When YAlO3 [Pnma] (+2% biaxial strain in the (100) plane) is calculated with DFT (r2SCAN), the average volume per atom is 10.4 Å³ per atom. In experiments on unstrained YAlO3 (P63/mmc), the volume is 12.34 Å³/atom (diffraction).

When PtCu5Al4 [P3m1] (-1.2% biaxial strain in the (0001) plane) is calculated with DFT-PBEsol (remark: doubtful), the DOS within ~0.2 eV of EF is 0.295 states/eV per atom.

We ran DFT (r2SCAN) on ScAl3N4 [R3m] and found that its average volume per atom is 11.4 Å³ per atom.

When Ti2IrPtNi2Zn2 [P-4m2] is calculated with PET-OMat-S (machine-learned potential) (remark: without LO-TO splitting), the ω_max(Γ) is 278 cm⁻¹.